tetragonal PdAu4Zn5 (P4/mmm, tetragonal); r2SCAN meta-GGA; 400–700 nm absorption cross section per volume of a sphere in water in the small-particle limit 22 μm²/μm³; 700–1350 nm absorption cross section per volume of a sphere in water in the small-particle limit 0.95 μm²/μm³
tetragonal Cu8Zn (I4/mmm, tetragonal); r2SCAN meta-GGA; mean atoms-in-molecules (AIM) basin volume for Cu 11.7 Å³; mean atoms-in-molecules (AIM) basin volume for Zn 11.5 Å³
tetragonal Ca2Sc2Sb2P (I4/mmm, tetragonal); r²SCAN+rVV10; ΔHf -1.22 eV per atom
monoclinic Na2AgCuF6 (P2_1/c, monoclinic); r²SCAN shifted to the HSE06 gap; nb(589 nm) 0.37; refractive index for 589 nm light polarised at an angle of 15° to the a-axis 0.57; principal index of refraction at λ = 589 nm with vibration direction 19° from c 0.93
tetragonal NdRuAsO (P4/nmm, tetragonal); r2SCAN meta-GGA; number of 5d electrons per neodymium atom in filled states 1.4; Nd 5d-band center vs. EF (occupied states) -4.27 eV; number of 4d electrons per ruthenium atom in filled states 7.5; Ru 4d-band center vs. EF (occupied states) -2.34 eV; number of 4s electrons per arsenic atom in filled states 1.6; As 4s-band center vs. EF (occupied states) -11.66 eV
orthorhombic Sr2MgUS5 (Cmc2_1, orthorhombic); r2SCAN meta-GGA; volume 24.5 Å³ per atom
C17H12Cl5N4Re (P-1); r²SCAN+rVV10; minimum carbon–hydrogen bond distance d_min 1.08 Å; NN N–N separation 1.30 Å; minimum carbon–nitrogen bond distance d_min 1.35 Å; NN C–C separation 1.38 Å; minimum carbon–chlorine bond distance d_min 1.72 Å; minimum rhenium–nitrogen bond distance d_min 1.73 Å
orthorhombic ordered AuBr0.75Cl0.25 (Cmm2, orthorhombic); r²SCAN+rVV10; mean atoms-in-molecules (AIM) basin volume for Au 23.1 Å³; mean atoms-in-molecules (AIM) basin volume for Br 31.0 Å³; mean atoms-in-molecules (AIM) basin volume for Cl 26.2 Å³
rhombohedral ScHfPSe (R3m, rhombohedral); r2SCAN meta-GGA; mean atoms-in-molecules (AIM) basin volume for Sc 11.8 Å³; mean atoms-in-molecules (AIM) basin volume for Hf 13.7 Å³; mean atoms-in-molecules (AIM) basin volume for P 24.5 Å³; mean atoms-in-molecules (AIM) basin volume for Se 27.4 Å³
monoclinic InIrF6 (C2/m, monoclinic); r²SCAN+rVV10; number of 2p electrons per fluorine atom in filled states 5.5; fluorine 2p band centre (filled states only, valence band top at zero) -5.26 eV
triclinic C32H26CoF6N4O6 (P-1, triclinic); r²SCAN+rVV10; net magnetization 0.04 μ_B/atom
RaMoN3 (C2/m); r²SCAN shifted to the HSE06 gap; static index of refraction (electronic only) 3.05; electronic contribution to the dielectric constant 9.29; refractive index at 589 nm 3.18; long-wavelength refractive-index anisotropy 1.021; birefringence (λ = 589 nm) 1.477; photon energy at which the direct absorption coefficient reaches 1 μm⁻¹ 1.36 eV
trigonal Y2NiPt3Al2 (P3m1, trigonal); r2SCAN meta-GGA; intensity reflection coefficient at 450 nm 45 %; intensity reflection coefficient at 550 nm 51 %; intensity reflection coefficient at 633 nm 59 %; intensity reflection coefficient at 650 nm 60 %
rhombohedral V2InC (R-3m, rhombohedral); r2SCAN meta-GGA; volume 13.4 Å³ per atom
rhombohedral Li2PdPtH6 (R-3, rhombohedral); r2SCAN meta-GGA; average interband ε₂ between 800 and 2500 nm 17
trigonal Cs2PdIrO6 (P-3m1, trigonal); HSE06 hybrid DFT; calculated smallest direct band-gap energy Eg,dir 2.15 eV
trigonal Li2AuVO2 (P-3m1, trigonal); r2SCAN meta-GGA; density of states at the Fermi energy 0.34 per eV per atom
monoclinic Ag3CuCl8 (C2/m, monoclinic); r²SCAN+rVV10 shifted to the HSE06 gap; principal index of refraction at λ = 589 nm with vibration direction 9° from c 0.53; refractive index at 589 nm in a direction 9° from the b axis 0.35; index of refraction for 589 nm light polarized perpendicular to the bc-plane 1.90
K4V2S7 (C2/m); HSE06 hybrid DFT; calculated smallest direct band-gap energy Eg,dir 1.84 eV; calculated electronic band gap Eg with SOC included 1.82 eV
AgCdInSe3 (Cm); r²SCAN+rVV10; modulus of elasticity in shear 12.5 GPa; elastic modulus 34.8 GPa; negative ratio of transverse to axial strain 0.39; calculated density 5.67 g/cc; modulus of hydrostatic compression 53.4 GPa; universal elastic anisotropy index 1.5
ZrPd2In2 (Pmmn); r2SCAN meta-GGA; number of 4d electrons per zirconium atom in filled states 2.8; Zr 4d-band center vs. EF (occupied states) -2.35 eV; number of 4d electrons per palladium atom in filled states 9.2; Pd 4d-band center vs. EF (occupied states) -3.56 eV; number of 5s electrons per indium atom in filled states 1.1; In 5s-band center vs. EF (occupied states) -5.81 eV
tetragonal Y2Ag3ZnAl4 (P-4m2, tetragonal); r2SCAN meta-GGA; density of states at the Fermi energy 0.40 per eV per atom
tetragonal RbKNa2S2 (P4mm, tetragonal); r²SCAN+rVV10; effective mass of conduction electrons within the a–b plane 0.32 m0; electron effective mass along the c axis 0.31 m0
orthorhombic Zr3NiGe2 (Pnma, orthorhombic); r2SCAN meta-GGA; mean atoms-in-molecules (AIM) basin volume for Zr 15.9 Å³; mean atoms-in-molecules (AIM) basin volume for Ni 16.1 Å³; mean atoms-in-molecules (AIM) basin volume for Ge 23.1 Å³
orthorhombic LiBaScSe3 (Cmcm, orthorhombic); r2SCAN meta-GGA; mean atoms-in-molecules (AIM) basin volume for Li 3.3 Å³; mean atoms-in-molecules (AIM) basin volume for Ba 26.9 Å³; mean atoms-in-molecules (AIM) basin volume for Sc 11.1 Å³; mean atoms-in-molecules (AIM) basin volume for Se 35.5 Å³
monoclinic ZrTa3N6 (P2_1/m, monoclinic); r2SCAN meta-GGA; 400–700 nm absorption cross section per volume of a sphere in water in the small-particle limit 6.3 μm²/μm³; 700–1350 nm absorption cross section per volume of a sphere in water in the small-particle limit 6.0 μm²/μm³
triclinic C8H10CoN4O6S2 (P-1, triclinic); r²SCAN+rVV10; volume 9.7 Å³ per atom [experimental value: volume = 10.07 Å³/atom (300 K, diffraction)]
trigonal La2LuS3 (P-3m1, trigonal); r2SCAN meta-GGA; volume 23.3 Å³ per atom
hexagonal Ti6Sb2P (P-62m, hexagonal); r2SCAN meta-GGA; minimum titanium–phosphorus bond distance d_min 2.46 Å; minimum titanium–antimony bond distance d_min 2.77 Å
orthorhombic KAg2ZnF5 (Immm, orthorhombic); r²SCAN+SOC; r2SCAN+SOC band gap 1.84 eV
ScFeGe3 (Pbcm); r2SCAN meta-GGA; number of 4p electrons per germanium atom in filled states 2.8; Ge 4p-band center vs. EF (occupied states) -3.07 eV
monoclinic C4H12Mo5N2O16 (C2/c, monoclinic); r²SCAN+U+rVV10; distance to the convex hull 186 meV per atom; calculated density 3.31 g/cc